Calculated properties

Calculations on IrPd₅GeSi₂ [Amm2] with r²SCAN yield a volume of 14.7 Å3/atom. Calculations on CoHfSi₂ [Pmmm] with GGA-PBE yield a heat of formation of -0.35 eV atom⁻¹. With PET-OMat-S (machine-learned potential), we obtain for TiCrCN [P4/mmm] (remark: not the ground state) a volume of 9.5 Å3/atom. Calculations on Hg₄CsAs₃ [P4/mmm] (in the unit cell of CsCd₄As₃) with GGA-PBEsol yield a mean density of states in a window of roughly ±0.2 eV centred on E_F of 0.177 states/eV per atom. Calculations on wurtzite MgO [P63mc] with PET-OMAD-S (machine-learned potential) yield a volume of 11.9 Å3/atom. Measurements on MgO (Fm-3m) find a volume of 9.34 Å³/atom (300 K, diffraction). Calculations on anatase-type zirconia with GW (G0W0 from PBE) yield a computed E_gap of 5.65 eV. As measured, ZrO2 (phase not stated) has a band gap of 6.0 eV (298 K). Calculations on ReTaS₂Se₂ [P6̄m2] with LDA (remark: doubtful: it includes the strain energy of another functional's geometry) yield a heat of formation of -0.71 eV atom⁻¹. Calculations on AlGa₃In₂As₆ [Cm] with GGA-PBEsol yield a volume of 24.5 Å3/atom. Calculations on HfBaSi₃O₉ [P6̄c2] ((0001) biaxial strain, ε = +0.8%) with BLYP yield an effective mass of electrons of 0.64 m_e. With HSE06@PBE, we obtain for CaCH2S3Cl [C2/m] a computed E_gap of 1.26 eV. Calculations on a sheet of MnSiS3 with rev-vdW-DF2 yield a net magnetization of 0.47 μ_B/atom. With PET-OMat-S (machine-learned potential), we obtain for ordered Ge₀.₂₅Si₀.₇₅ [P3m1] ((101̄0) biaxial strain, ε = +1%) (remark: without LO-TO splitting) a maximum zone-center phonon frequency (no LO-TO splitting) of 477 cm⁻¹. Experimentally, Ge0.25Si0.75 (diamond-type random alloy, Fd-3m) has a highest zone-centre phonon of 502 cm⁻¹ (film, 300 K, Raman scattering). Calculations on Al3P2As [Imm2] (+2.4% biaxial strain in the (001) plane, other dimensions held) with LDA yield a low-frequency dielectric constant of 11.2. Calculations on PbSi₅C₅Sn [P3m1] (in the unit cell of GeSi₅C₅Sn) with GGA-PBE yield a mean density of states in a window of roughly ±0.4 eV centred on E_F of 0.174 states/eV per atom. Calculations on Ba3Ti2SnO9 [Cmmm] (at 5 GPa) with r²SCAN (remark: doubtful) yield a m_h* (harmonic average over directions) of 1.214 m_e. With PW91, we obtain for InGa2AlO6 [R3] an effective mass of electrons of 0.22 m_e. With r²SCAN+SOC, we obtain for C15 TaV2 [Fd-3m] a mean density of states in a window of roughly ±0.2 eV centred on E_F of 1.203 states/eV per atom. Calculations on VTiO₄ [I4̄m2] with LDA yield a mean density of states in a window of roughly ±0.2 eV centred on E_F of 0.565 states/eV per atom, a spin polarization near the Fermi level of 86.08 % and a largest on-site spin moment of 0.833 μB. Calculations on 18R-zinc sulfide with GGA-PBEsol yield an a-axis length of 3.785 Å, a lattice constant c of 55.72 Å, a volumetric mass density of 4.214 g/cm³, an average nearest-neighbor distance of 2.318 Å and a closest interatomic contact involving zinc of 2.317 Å. Experiment gives ZnS (R3m) a = 3.82, c = 46.8 Å (15R, hexagonal axes). Experiment gives ZnS (hexagonal, P63mc) a density of 4.09 g/cm³. Calculations on cubic antiperovskite Ca₃SbN with GGA-PBEsol yield an a-axis length of 4.802 Å, a volumetric mass density of 3.839 g/cm³, an average nearest-neighbor distance of 2.600 Å, a shortest N–neighbor distance in the first coordination shell of 2.401 Å and a maximum first-shell bond length around nitrogen of 2.401 Å. Experiment gives Ca3SbN (Pm-3m) a = 4.854 Å (powder X-ray diffraction). With GGA-PBEsol, we obtain for MoP [P-6m2] (-0.5% biaxial strain in the (0001) plane) a relative change in the (0001) interplanar spacing of 0.315 %. Calculations on PbCP2H5I3 [Amm2] with LAK yield a m_h* (harmonic average over directions) of 0.744 m_e. With GGA-PBEsol, we obtain for ordered Li₂Si₀.₅Ge₀.₅O₃ [Cm] (under uniaxial strain of -1.2% in the [001] direction) an a-axis length of 5.444 Å, a unit cell dimension b of 9.535 Å, a lattice constant c of 4.702 Å, a volumetric mass density of 3.055 g/cm³, an average nearest-neighbor distance of 1.757 Å and a shortest Si–neighbor distance in the first coordination shell of 1.608 Å. Calculations on InBe4Au3 [R3] with MACE-MPA-0 (machine-learned potential) yield a bulk modulus of 135 GPa.